Q: What does DFT-r2SCAN give for Ac2AlP3 (Pnma)?
A: The cell volume per atom is 25.7 Å^3/atom.

Task: estimate the DFT-r2SCAN result for Hg4Zr12N11 (P-3m1).
Answer: volumetric mass density 8.98 g cm⁻³, signed distance to the hull of all other phases (positive above) 27 meV atom⁻¹, atomisation energy per atom 6.14 eV atom⁻¹ and electronic density of states at the Fermi level N(E_F) 0.37 per eV per atom

In the lab, Si0.5Ge0.5 (alloy, amorphous) shows an optical gap of 1.43 eV (film, hydrogenated a-Si,Ge:H, about 50 at.% Ge, magnetron sputtered, Tauc plot).
Q: What does DFT-HSE06 give for GeSi (P-6m2)?
A: The computed band gap E_g is 0.67 eV.

Task: estimate the DFT-r2SCAN result for CoPd2 (P63/mmc).
Answer: total magnetic moment per atom 0.92 μB per atom

Task: estimate the DFT-r2SCAN result for BiAs3O6 (P-1).
Answer: computed band gap E_g 3.64 eV

Task: estimate the DFT-r2SCAN result for the (010) surface of NiAl3 (Cmcm) (no spin).
Answer: E_vac − E_F 4.39 eV

Q: What does DFT-HSE06 give for OsAs2Se (P21/c)?
A: The computed E_g^dir is 0.40 eV and the bandgap calculated with spin–orbit coupling (SOC) is 0.47 eV.

Task: estimate the DFT-r2SCAN result for a (10-12) slab of MgHf2N3 (P-3m1).
Answer: E_vac − E_F 2.11 eV

Task: estimate the DFT-r2SCAN result for W6B4N13 (P-6).
Answer: total magnetic moment per atom 0.00 μB per atom

Q: What does DFT-r2SCAN give for the (100) surface of Ag3TaO4 (I-43m) (remark: perhaps lowered by a distortion)?
A: The specific surface energy is 0.60 J/m2.

Task: estimate the DFT-r2SCAN result for LaSn (Pnma).
Answer: formation energy -0.92 eV atom⁻¹

Q: What does DFT-r2SCAN give for Sc2TaN3 (P63/mmc)?
A: The volumetric mass density is 7.95 g cm⁻³, the signed distance to the hull of all other phases (positive above) is 1 meV atom⁻¹, the atomisation energy per atom is 7.04 eV atom⁻¹ and the electronic density of states at the Fermi level N(E_F) is 0.05 per eV per atom.

Task: estimate the DFT-r2SCAN result for CsRe2O6 (Cmmm).
Answer: cell volume per atom 15.1 Å^3/atom

In the lab, La2O2Te (I4/mmm) shows a volume of 22.26 Å³/atom (diffraction).
Task: estimate the BEEF-vdW result for La2O2Te (I4/mmm).
Answer: cell volume per atom 22.9 Å^3/atom

Task: estimate the DFT-r2SCAN result for PdBiSb (P213).
Answer: cell volume per atom 24.6 Å^3/atom

Q: What does r²SCAN+rVV10 give for Tl2Cd2GaTa3O14 (C2/m)?
A: The total magnetic moment per atom is 0.00 μB per atom.